BeSe4Zn3 in #6 by SevenNet-l3i5 (machine-learned potential) => atomic volume 22.1 Å³/atom
Li2NbO6Ta in #44 by PBEsol => atomic volume 12.3 Å³/atom
CoIrW2 in #123 by PET-OMat-S (machine-learned potential) => atomic volume 14.2 Å³/atom
MgO in #156 by PBEsol => atomic volume 12.0 Å³/atom [lab value: MgO (Fm-3m): volume 9.34 Å³/atom (296 K, diffraction)]
CsCl-type CoSi in Pm-3m by LDA => atomic volume 10.1 Å³/atom
HgNiSi2Y in #119 by LAK => atomic volume 17.8 Å³/atom
Ga2Ir2MgZn in #164 by BEEF-vdW => atomic volume 15.1 Å³/atom
Heusler Co2GaMn by PBEsol => atomic volume 11.2 Å³/atom
Br4Cs2Pb in #12, (010)-plane biaxial strain: +1% by r²SCAN => atomic volume 40.9 Å³/atom
As2Nb in #181 by PBEsol => atomic volume 16.4 Å³/atom [lab value: As2Nb (C2/m): volume 18.01 Å³/atom (295 K, diffraction)]
rutile WO2 in P42/mnm by PET-OMAD-S (machine-learned potential) => atomic volume 11.0 Å³/atom [lab value: WO2 (P21/c): volume 11.09 Å³/atom (diffraction)]
In3GaS4 in R3m by MACE-MPA-0+D3(BJ) (machine-learned potential) => atomic volume 25.7 Å³/atom
AlLa3O in #221 by PBEsol => atomic volume 24.5 Å³/atom
B2LaRuZn in #119 by HSE12s => atomic volume 15.0 Å³/atom
SSc2Te in #194, (0001)-plane biaxial strain: -1.2% by HSE06 => atomic volume 20.4 Å³/atom
GaPSeTe3 in #1 by HSE06 => atomic volume 32.4 Å³/atom
Ge2MgPtSr in #119, (001)-plane biaxial strain: +2.25% by r2SCAN+D3(BJ)-ATM => atomic volume 20.8 Å³/atom
HgO2 in #205, at 5 gigapascals by PBEsol => atomic volume 13.1 Å³/atom [lab value: HgO2 (Pbca) at ambient pressure: volume 14.62 Å³/atom (diffraction)]
AsB12P in #160 by r²SCAN => atomic volume 9.0 Å³/atom
GaP in #136 by HSE06 => atomic volume 21.5 Å³/atom [lab value: GaP (F-43m): volume 20.24 Å³/atom (diffraction)]
Ba3CaMg2 in P4/mmm by PET-OMAD-S (machine-learned potential) => atomic volume 42.6 Å³/atom
Pb7STe6 in #166 by PET-OMAD-S (machine-learned potential) => atomic volume 32.2 Å³/atom
L21 Fe2GaV by MS2 => atomic volume 11.3 Å³/atom
O8Si3Ti in #12 by PBEsol => atomic volume 8.5 Å³/atom
ZrSnBr8 in P2 by MACE-MPA-0+D3(BJ) (machine-learned potential) => atomic volume 32.1 Å³/atom
AgLaSn in #216 by PET-OMAD-S (machine-learned potential) => atomic volume 27.4 Å³/atom
Hg3SSe2 in Cc by GAM => atomic volume 31.2 Å³/atom
BIn3N4 in #215 by PBEsol+SOC => atomic volume 12.4 Å³/atom
ClLiO2 in #63 by PBEsol => atomic volume 14.1 Å³/atom [lab value: ClLiO2 (P42/ncm): volume 14.35 Å³/atom (293 K, diffraction)]
Ga2MnO4 in #164 by r2SCAN+rVV10 (remark: not the ground state) => atomic volume 11.3 Å³/atom
Cu2GeS2Se in #44 by r²SCAN => atomic volume 19.3 Å³/atom
GeHgLi2Te4 in #121 by PBEsol => atomic volume 30.2 Å³/atom